| formula | space group | system | theory | remark | result | experiment |
|---|---|---|---|---|---|---|
| TiTaGe2Si2 | F222 | - | DFT-PBEsol | - | E_form -0.50 eV atom⁻¹ | - |
| cubic GaP(110) surface | - | d_slab = 5.8 Å | RPBE | - | ionisation energy 5.40 eV | ionisation energy = 5.98 eV (single crystal, (110) face, 1x1 surface) |
| alpha-Al2O3(0001) surface | R-3c | d_slab = 10.8 Å | PW91 | doubtful: it includes the strain energy of another functional's geometry | surface formation energy 1.60 J/m^2 | Al2O3 (R-3c): mean surface energy = 1 J/m² (from equilibrium with liquid nickel, sessile drop) |
| 2H-WSe2 | P63/mmc | neutral Se-on-W antisite, 24-atom cell | r²SCANh | - | calculated largest energy gap near the Fermi level 0.414 eV; calculated HOMO-LUMO energy gap ΔEHL 0.000 eV | undoped WSe2 (2H, P63/mmc): band gap = 1.3 eV (time-resolved ARPES) |
| ordered Ga0.5Al0.5P | P3m1 | P_Ga (q = 0) center, 36-atom supercell, referenced to the pure elements | PET-OMat-S+D3(BJ) (machine-learned potential) | - | defect formation energy 2.44 eV | - |
| α-MoO3 | Pnma | 2D slab, 2 monolayers | r²SCAN+rVV10 | - | conduction band minimum below the vacuum level 6.86 eV | MoO3 (Pnma): electron affinity = 6.4 eV |
| fct CoPt | - | Pt_Co (q = 0) center, 32-atom supercell | DFT-PBEsol | - | mean outward relaxation of the nearest neighbours around the defect 0.043 Å; maximum displacement of a host atom from its unrelaxed position 0.053 Å | - |
| CoNiB | Ima2 | (010) surface, 7.4 Å film | PET-OMat-S (machine-learned potential) | - | surface formation energy 2.87 J/m^2 | - |
| β-cristobalite SiO2 | I-42d | (110) surface, 7.1 Å film | DFT-r2SCAN | - | calculated smallest direct gap 4.330 eV | bulk SiO2 (P42/mnm): optical gap = 8.75 eV (single crystal, 290 K, optical absorption threshold) |
| ordered Sc0.75Al0.25N(11-20) surface | R-3m | d_slab = 7.8 Å | DFT (LDA) | - | calculated smallest direct gap 0.204 eV | - |
| MgZnO2 | Cm | (010) surface, 5.0 Å film | HSE06@PBE | - | conduction band minimum below the vacuum level 3.28 eV | - |
| zinc-blende GaN | F-43m | - | PBEsol+D3 | - | atomic volume 11.4 Å³ per atom | GaN (P63mc): volume = 11.52 Å³/atom (diffraction) |
| InGa2Al2Sb5 | Imm2 | (100) surface, 4.5 Å film | PBE+D3 | - | calculated E_gap 1.18 eV | - |
| rock-salt TiC | Fm-3m | (110) surface, 19.9 Å film | DFT-PBEsol | doubtful: it includes the strain energy of another functional's geometry | surface formation energy 3.91 J/m^2 | TiC (Fm-3m): mean surface energy = 1.19 J/m² (face) |
| ordered GaAs0.8Sb0.2 | Imm2 | - | PET-OMAD-S (machine-learned potential) | - | atomic volume 23.8 Å³ per atom | - |
| TiZrPTe2 | - | V_Te (q = 0) center (next to 2 Ti and 1 Zr) in a sheet, 20-atom supercell | DFT-PBE | doubtful | WF 4.73 eV | - |
| MgTiO3 | C2/m | (001) surface, 5.9 Å film | DFT (LDA) | - | ionisation energy 6.98 eV | - |
| Nb2MnCoSb2 | R3m | Ni_Co center, sublattice concentration 1/4 | DFT-PBE | - | calculated largest energy gap near the Fermi level 0.316 eV; calculated HOMO-LUMO energy gap ΔEHL 0.000 eV | - |
| TiWN | P3m1 | - | DFT-PBE | - | mean density of states in a window of roughly ±0.2 eV centred on EF 0.425 states/eV per atom; mean Fermi velocity ⟨vF⟩ 5.227 10⁵ m/s; isotropic shear modulus μ (Hill approximation) 133.1 GPa; Hill Young's modulus EH 340.6 GPa; stiffness matrix element C11 457.4 GPa; stiffness matrix element C12 121.5 GPa | - |
| MoSSe | P-3m1 | 2D slab, layer count 1 | vdW-DF-cx | doubtful | conduction band minimum below the vacuum level 4.36 eV | - |
| BaFe2S3 | Cmcm | (110) surface, 13.5 Å film | DFT-r2SCAN | doubtful | calculated E_gap 0.00 eV | bulk BaFe2S3 (Cmcm): band gap = 0.16 eV (Arrhenius fit of resistivity) |
| Al2Cu | - | slab model of the (100) surface, roughly 9 angstroms thick | DFT-PBE | - | mean density of states in a window of roughly ±0.2 eV centred on EF 0.380 states/eV per atom | - |
| 4H-Ag | P63/mmc | (10-10) surface, 5.1 Å film | SCC-DFTB (tight binding) | doubtful | calculated E_gap 0.00 eV | bulk Ag (Fm-3m): band gap = 0 eV (a metal, no gap) |
| NbVSe5 | Pm | - | PBE+D3(BJ) | - | cell length a 6.372 Å; b-axis length 3.732 Å; lattice parameter c 8.421 Å; calculated density 4.728 g/cm³; average nearest-neighbor distance 2.315 Å; Nb–neighbour distance averaged over the 5 closest atoms 2.525 Å | - |